{"formula": "GaAl₃N₄", "sg": "P4̄3m, #215", "case": "-1% biaxial strain in the (001) plane", "xc": "PBE", "total energy per atom referenced to zero strain [meV atom⁻¹]": 1.972, "average in-plane stress (tensile positive) [GPa]": -2.758}
{"formula": "GaB₂P₃", "sg": "Cmc2₁, #36", "case": "+2.4% biaxial strain in the (100) plane", "xc": "PBEsol", "total energy per atom referenced to zero strain [meV atom⁻¹]": 15.86, "average in-plane stress (tensile positive) [GPa]": 7.376}
{"formula": "GeTiO4", "sg": "P-4m2", "case": "on the lattice of GeSnO4", "xc": "PBEsol", "remark": "without LO-TO splitting", "highest phonon wavenumber at q = 0 (without LO–TO splitting) [cm⁻¹]": 628}
{"formula": "LaSi₂TaO₈", "sg": "I4̄m2, #119", "case": "at 5 GPa", "xc": "r2SCAN", "remark": "without LO-TO splitting", "highest phonon wavenumber at q = 0 (without LO–TO splitting) [cm⁻¹]": 1083}
{"formula": "wurtzite AlAs", "case": "+1.2% biaxial strain in the (10-10) plane", "xc": "PBEsol", "unit-cell parameter c [Å]": 6.668, "theoretical density [g/cm³]": 3.635, "mean nearest-neighbour (NN) spacing [Å]": 2.461, "smallest first-neighbour distance of aluminum [Å]": 2.461, "longest Al bond length in the first coordination shell [Å]": 2.488, "ε⊥ (normal to the (101̄0) plane) [%]": -0.810, "observed": "unstrained AlAs (F-43m): density = 3.79 g/cm³ (298 K)"}
{"formula": "Al₂InGaO₆", "sg": "P3̄m1, #164", "xc": "PBE", "calculated minimum vertical band gap [eV]": 2.667}
{"formula": "NaCuLu2O4", "sg": "I-4m2", "xc": "PBEsol", "remark": "doubtful", "unit-cell parameter c [Å]": 10.30}
{"formula": "CsBaI₃", "sg": "Pnma, #62", "case": "-0.75% uniaxial strain along [001]", "xc": "PBEsol", "mean atomic volume [Å3/atom]": 48}
{"formula": "ScAlO₃", "sg": "C2/m, #12", "case": "+0.8% biaxial strain in the (001) plane", "xc": "PBEsol", "mean atomic volume [Å3/atom]": 11, "observed": "unstrained ScAlO3 (Pnma): volume = 9.30 Å³/atom (283 K, diffraction)"}
{"formula": "CoNiCu", "sg": "P3m1", "xc": "PBE", "mean density of states in a window of roughly ±0.2 eV centred on EF [states/eV per atom]": 1.122, "avg. Fermi velocity vF [10⁵ m/s]": 2.913, "spin polarization near the Fermi level [%]": -69.03, "maximum local spin moment [Bohr magnetons]": 1.654}
{"formula": "β-CrPO4", "sg": "Cmcm", "case": "+1.5% biaxial strain in the (001) plane", "xc": "MACE-MPA-0 (machine-learned potential)", "remark": "not the ground state", "total energy per atom referenced to zero strain [meV atom⁻¹]": 4.263, "average in-plane stress (tensile positive) [GPa]": 4.138}
{"formula": "AuCu₂Sn", "sg": "Amm2, #38", "case": "-0.5% biaxial strain in the (001) plane", "xc": "PBE", "mean density of states in a window of roughly ±0.2 eV centred on EF [states/eV per atom]": 0.289, "total energy per atom referenced to zero strain [meV atom⁻¹]": 0.209, "average in-plane stress (tensile positive) [GPa]": -0.263}